Computed values

[PBE] phenacite-type Ge3N4: calculated direct band gap = 1.871 eV
[r²SCAN+rVV10] ordered WS1.5Te0.5 (Pmc2_1), -2.4% uniaxial strain along [100]: calculated direct band gap = 1.283 eV
[RPBE] TlCl (Pm-3m): calculated direct band gap = 2.072 eV; vs measured: smallest direct gap 3.42 eV
[HSE06] Ge2BiSbTe5 (Cm) (remark: doubtful: the gap is so narrow that the bands may be crossed or inverted): calculated direct band gap = 0.405 eV
[LDA (VWN)] anti-Ruddlesden–Popper Ca4Bi2O: calculated direct band gap = 1.055 eV
[r2SCAN] ordered Mg0.25Cd0.25Zn0.5O (P3m1): calculated direct band gap = 0.796 eV
[rSCAN] Tl4PbTe3 (I4/mcm): calculated direct band gap = 0.423 eV; vs measured: band gap 0.19 eV (tetragonal, single crystal, ellipsometry / UV-vis diffuse reflectance)
[PBE0] BeO (P4_2/mnm): calculated direct band gap = 9.712 eV; vs measured: BeO (wurtzite, P63mc): band gap 10.6 eV